Calculated properties

1. Al$_{2}$NiMo (#99): PBEsol volume per atom 13.9 Å^3/atom
2. CsC$_{8}$ (#191): N12-SX D(E) averaged from about 0.2 eV below to about 0.2 eV above E$_{F}$ 0.166 states/eV per atom
3. cubic ZrN, under biaxial strain of -3% in the (111) plane: PBEsol basal-plane ρ$_{e}$-ph at 300 K 9.983 uOhm cm, ρ$_{ph}$(300 K) along c 10.81 uOhm cm, electron-phonon coupling parameter 0.633, electronic MFP λ$_{e}$ (T = 300 K) 7.084 nm; vs measured: unstrained ZrN (Fm-3m): electron–phonon coupling constant 0.627 (by McMillan's formula from the critical temperature); unstrained ZrN (cubic (A1), Fm-3m): resistivity 13.6 μΩ cm; unstrained ZrN (rock-salt, Fm-3m): resistivity 13.6 μΩ cm (bulk, approximate)
4. Al$_{3}$CuNiAuY$_{3}$ (#174): PET-OMat-S (machine-learned potential) E$_{form}$ -0.64 eV per atom